First-principles data

| crystal | symmetry | system | experimental value | theory | remark | net magnetization [μB/atom] |
|---|---|---|---|---|---|---|
| NpO2F2 | R-3m | +3% uniaxial strain along [11-20], other dimensions held | - | rVV10 | - | 0.20 |
| FePb4 | P4/mcc | on the lattice of FeSn4 | - | PBEsol+SOC | - | 0.22 |
| cubic BaFeO3 | Pm-3m | +2.4% uniaxial deformation along [111], cell otherwise fixed | unstrained BaFeO3 (cubic perovskite, Pm-3m): saturation moment per atom 0.7 μB (powder, in a saturating field, magnetisation) | SCAN | - | 0.80 |
| sodium iridium fluoride Na2IrF6 | P-31m | under 7.5 GPa | - | r2SCAN+rVV10 | - | 0.11 |
| strontium iron chromium oxide SrFeCr2O8 | P-3m1 | - | - | DFT-r2SCAN | - | 0.33 |
| gamma-MnO2 | C2/m | - | - | DFT-HSE06 | not the ground state | 1.00 |
| potassium ruthenium chloride K2RuCl6 | P-3m1 | - | - | rSCAN | - | 0.22 |
| europium palladium boride EuPd3B | Pm-3m | - | - | LDA (VWN) | - | 1.34 |